Calculated properties

In4NAs2P (P3m1) by PET-MAD-S 1.6 (machine-learned potential) -> incompressibility 69 GPa
CsRbThBaS4 (P2/m) by mBEEF -> formation enthalpy -2.0 eV per atom
BaAg2Ga (R-3m) by DFT-PBEsol (remark: without LO-TO splitting) -> highest Γ-point phonon frequency 170 1/cm
ordered MnS0.25Se0.25Te0.5 (R3m) by DFT-r2SCAN -> highest spin magnetic moment among all atomic sites 4.595 μ_B
GaAl6P2As5 (R3m) by DFT-PBEsol -> mean atomic volume 22 Å3/atom
Ca3AlO (calcium aluminum oxide) (Pm-3m) by DFT-r2SCAN -> DOS within ~0.2 eV of EF 0.657 states/eV per atom, intraband plasma frequency ωp (isotropic average) 3.741 eV, (ρλ)_avg over directions 15.54 10⁻¹⁶ Ω m²
CuSn intermetallic (P6/mmm) by DFT-r2SCAN -> density ρ 7.913 g/cm3, average nearest-neighbour interatomic distance 2.715 Å, unit-cell parameter a 5.375 Å, unit-cell edge length c 4.585 Å, Sn-site bond distance averaged over the first neighbor shell 2.832 Å
Sc6Co3RuNi2 intermetallic (I4mm) by DFT-PBEsol -> calculated band-gap energy 0.0 eV
2H-YCuO2 (P63/mmc), under biaxial strain of +0.5% in the (0001) plane by GW (G0W0@r2SCAN) -> calculated minimum direct energy gap 3.732 eV
magnesium acetylide (MgC2) (P42/mnm) by rVV10 -> calculated band-gap energy 2.6 eV
Fr2AgBiBr5Cl (I4mm) by GAM -> average ε∞ 4.455, orientationally averaged refractive index in the long-wavelength limit 2.111
Sr2CaPbTe4 (strontium calcium lead telluride) (P2/m), +1% strain applied along the [001] axis by evGW0@r2SCAN -> calculated minimum direct energy gap 3.152 eV
t-hafnia, under biaxial strain of -3.6% in the (001) plane by BEEF-vdW -> calculated band-gap energy 4.9 eV; vs observed: unstrained HfO2 (P21/c): band gap 5.9 eV
ordered MoSSe0.5Te0.5 (Cm), (100) biaxial strain, ε∥ = +2%, ε⊥ = 0 by r2SCAN+D3(BJ) (remark: without LO-TO splitting) -> highest Γ-point phonon frequency 421 1/cm
Zn3Hg3Se2S4 (Cm) by DFT-HSE06 -> lowest ω_opt(Γ) (< 0 if imaginary) 27.67 1/cm
Na2CuPS4 (I-42m) by DFT-HSE06 -> calculated minimum direct energy gap 2.702 eV
Cs2PbSe2O8 (R-3m) by DFT-r2SCAN -> conduction-band effective mass 0.62 m_0
Ba4PoTe3 (Pm-3m) by optPBE-vdW -> formation enthalpy -1.8 eV per atom
ScInAl2O6 (scandium indium aluminum oxide) (P-3m1), P = 8 GPa by DFT-PBEsol -> calculated minimum direct energy gap 3.413 eV
KAuC2 (potassium gold carbide) (P42/mmc), under biaxial strain of +1.2% in the (001) plane by DFT-PBEsol -> static k value 10
TiW (P21/m) by TM -> mean atomic volume 16 Å3/atom
ordered Cd0.75Zn0.25S0.75Te0.25 (Pm), under biaxial strain of +0.5% in the (010) plane by Stillinger-Weber (force field) -> mean atomic volume 26 Å3/atom
Ag2AlBS4 (I-4), under biaxial strain of +0.75% in the (001) plane by DFT-PBEsol -> lowest ω_opt(Γ) (< 0 if imaginary) 34.46 1/cm, average ε∞ 7.027, orientationally averaged refractive index in the long-wavelength limit 2.651, birefringence (ne − no) -0.116
RbScTe2 (rubidium scandium telluride) (R3m) by DFT-HSE06 -> calculated band-gap energy 1.7 eV